Computed values

orthorhombic Au-Sn compound Au₃Sn [#59], start: r²SCAN | G0W0@r²SCAN | G0W0 electron lifetime at 2 eV: 17.1 fs | G0W0 electron inelastic mean free path at 2 eV: 16.2 nm | quasihole lifetime at 2 eV from one-shot GW: 18.5 fs | hole IMFP at 2 eV (G0W0): 15.6 nm | G0W0 electron inelastic mean free path at 5 eV: 3.3 nm
orthorhombic Ag₃SnGe₃SiP₆ [#42], (010) slab | r²SCAN+rVV10 (remark: may be polar) | surface energy per unit area: 1.10 J/m^2
trigonal bismuth pyrotitanate [#144], gap: own, wavelength: 589, thickness: 500 | r²SCAN with independent particles and r²SCANh's gap | variation of the optical absorption onset with polarisation: 0.00 eV | linear absorption coefficient at a wavelength of 589 nm: 0.00 per μm | theoretical maximum solar cell efficiency for a film 500 nm thick: 0.4 % | IPA optical dielectric constant: 5.95 | Abbe value: 15.3
monoclinic KHg₂NbMo₂Te₂Se₄ [#5] | r²SCAN+rVV10 | ρ: 7.40 g/cm3 | E_coh: 3.74 eV per atom
Y5TaMo2O16 [P2/c] | r²SCAN | bulk modulus K: 128 GPa
monoclinic PtVO₄ (platinum vanadium oxide) [#11] | r²SCAN+U | formation enthalpy: -1.56 eV per atom
cubic Ti-Cu compound Ti₃Cu [#223] | r²SCAN (remark: the magnetic order is undecided) | magnetization M: 0.00 μB/atom
tetragonal Pd-Au-Zn compound Pd₂AuZn [#123] | r²SCAN | bulk modulus K: 163 GPa
monoclinic Sr₂AuO₃ (strontium gold oxide) [#12], gap: HSE06, wavelength: 589, thickness: 500 | r²SCAN with spin-orbit coupling, by independent particles and with the shift to HSE06's gap, at long wavelengths | independent-particle refractive index with SOC in the long-wavelength limit: 2.39 | long-wavelength birefringence in the independent-particle approximation with spin-orbit coupling: 0.622
orthorhombic ScAl₃N₄ (scandium aluminum nitride) [#38] | r²SCAN (remark: without LO-TO splitting) | highest phonon wavenumber at q = 0 (without LO–TO splitting): 741 cm^-1
orthorhombic BeSi₂ (beryllium silicide) [#63] | r²SCAN | ρ: 2.19 g/cm3 | E_coh: 4.03 eV per atom | N(E_F): 0.342 per eV per atom
monoclinic SrCaTa₂Nb₂O₁₂ [#13] | r²SCANh | static dielectric constant: 16.3
TlInS2 [P63/mmc] | r²SCAN | volume: 24.2 Å³/atom [measured: TlInS2 (R-3m): volume 23.39 Å³/atom (diffraction)]
monoclinic SrIF₅ [#8], (010) slab | r²SCAN | surface energy per unit area: 0.65 J/m^2
monoclinic InAl₇N₈ (indium aluminum nitride) [#8] | HSE | computed E_g (with SOC): 4.56 eV | ρ: 3.94 g/cm3 | energy relative to competing phases: 54 meV per atom
tetragonal SiSe₄ [#81] | HSE | computed direct band gap: 1.80 eV
tetragonal BaAu₂O₄ (barium gold oxide) [#88] | r²SCANh (remark: without LO-TO splitting) | highest phonon wavenumber at q = 0 (without LO–TO splitting): 653 cm^-1
tetragonal MgZrH₄ (magnesium zirconium hydride) [#123] | r²SCAN | e-ph-limited resistivity at 300 K, minimised over current direction: 18.30 uOhm cm
tetragonal Mg₅Ag₂Sb₄ (magnesium silver antimonide) [#111] | r²SCAN | volume: 26.4 Å³/atom
MnF2 [Fm-3m] | r²SCAN | largest local moment: 4.37 μ_B | J_s: 0.00 T | FM stabilisation energy against the most favourable competing order: -13 meV per magnetic atom [measured: MnF2 (rutile, P42/mnm): ordered moment 5 μB (for Mn)]
triclinic LiDy₄Al₂TaO₁₂ [#2] | r²SCAN+rVV10 | ρ: 8.32 g/cm3 | energy relative to competing phases: 49 meV per atom
tetragonal CdZn₃Mn₄S₈ (cadmium zinc manganese sulfide) [#81] | r²SCAN | magnetization M: 0.00 μB/atom
orthorhombic Tl₂Ti₂GeMoO₁₀ [#33], temperature: 300 | r²SCAN+U | r2SCAN+U BTE 4ph share of heat-carrying phonon scattering at T = 300 K: 19.3 % | thermal-conductivity-weighted median phonon mean free path Λ_50 at 300 K (Boltzmann transport, r2SCAN with Hubbard U): 0.8 nm
cubic Sr₇Ga₄Al₆Ge₃₆ (strontium gallium aluminum germanide) [#195] | r²SCAN | ρ: 4.95 g/cm3 | energy relative to competing phases: 62 meV per atom | E_coh: 3.72 eV per atom | N(E_F): 0.17 per eV per atom